{"formula": "tetragonal SrLaCuFeO5", "sg": "P4mm", "xc": "r²SCAN+U", "density [g cm⁻³]": 5.98, "energy relative to competing phases [meV/atom]": 39}
{"formula": "CrPS", "sg": "Pmn21", "xc": "r²SCAN", "current spin polarization along the optimal direction [%]": 0.0, "maximum altermagnetic spin splitting [eV]": 0.00, "average altermagnetic spin splitting [eV]": 0.000, "energy gain of the most stable altermagnetic configuration over the lowest non-altermagnetic one [meV per magnetic atom]": -116.7}
{"formula": "pyrite-type SiP2", "sg": "Pa-3", "case": "no spin", "xc": "r²SCAN", "average volume per atom [Å^3/atom]": 15.6, "experimental value": "SiP2 (Pa-3): volume 15.28 Å³/atom (diffraction)"}
{"formula": "tetragonal ThRu2Si2", "sg": "I4/mmm", "xc": "r²SCAN", "formation energy [eV per atom]": -0.99}